Computed values

| crystal | space group | system | theory | remark | net magnetic moment μ [μB per atom] | expt. |
|---|---|---|---|---|---|---|
| H2CoO2 | P-3m1, No. 164 | +1.6% isotropic strain within the (0001) plane | LDA | - | 0.6 | - |
| Co2RhNiP2 | P-62m, No. 189 | uniaxial strain ∥ [0001]: +1% | r²SCAN | - | 0.3 | - |
| CaMn4BiO7 | C2 | - | r²SCAN | - | 0.0 | - |
| MnNiCl2I2 | Cm, No. 8 | uniaxial strain ∥ [001]: +0.8% | rev-vdW-DF2 | - | 1.2 | - |
| K3BiV2O8 | P-3m1, No. 164 | - | r²SCAN | - | 0.0 | - |
| IrCo2Ni | P4/mmm, No. 123 | pressurized to 12 GPa | PBE | doubtful | 0.9 | - |
| spinel iron chromite | - | uniaxial strain ∥ [110]: +2% | PBEsol | - | 0.3 | unstrained FeCr2O4 (spinel, Fd-3m): saturation moment per atom = 0.12 μB |
| CoCuIn2 | P4/mmm, No. 123 | - | PBE | not the ground state | 0.2 | - |
| LaBiFe2O6 | R32 | - | r²SCAN | - | 0.9 | - |
| LiVF3 | P63/mmc | - | PBEsol | not the ground state | 0.6 | - |
| Ag8CrO6 | P63cm, No. 185 | - | PBE+U | - | 0.1 | - |
| Fe4Co4CN | P4/mmm, No. 123 | - | PBE | - | 1.3 | - |
| FeCoNi | P2/m, No. 10 | uniaxial strain ∥ [001]: -1.6% | PBEsol | - | 1.6 | unstrained Fe0.333Co0.333Ni0.333 (alloy, Fm-3m): saturation moment per atom = 1.702 μB (5 K, SQUID magnetometry) |
| Rh2CoPtAl4 | Cmmm, No. 65 | - | r²SCAN+rVV10 | - | 0.2 | - |
| WFe | Cmmm, No. 65 | uniaxial strain ∥ [001]: +2% | TPSS | - | 0.0 | - |
| Li2Cr3SbO8 | R-3m, No. 166 | - | r²SCAN | - | 0.0 | - |
| FeBiO3 | Pm-3m | - | r²SCAN | - | 0.8 | FeBiO3 (perovskite): saturation moment per atom = 0.01 μB (in a saturating field, 5 K, weak ferromagnetism of canted antiferromagnet, epitaxial film, SQUID magnetometry) |
| MnCo7 | P4/mmm, No. 123 | +3% isotropic strain within the (001) plane | PBEsol | - | 1.9 | - |
| VFeN2 | P-4m2, No. 115 | - | PBE | - | 0.1 | - |
| VNbO4 | Pmma, No. 51 | uniaxial strain ∥ [010]: -3% | LDA | - | 0.3 | - |
| cobalt(II) oxide | R3m, No. 160 | biaxially strained by -3% in the (0001) plane, cell otherwise fixed | PBE+U | - | 0.0 | - |
| Sr2ZrFeO6 | Fm-3m, No. 225 | - | PBEsol | - | 0.2 | - |
| Mg6VO8 | I4/mmm, No. 139 | - | PBE+U | - | 0.1 | - |
| FePtNi2 | P2/m, No. 10 | +2.25% isotropic strain within the (010) plane | PBEsol | - | 1.2 | - |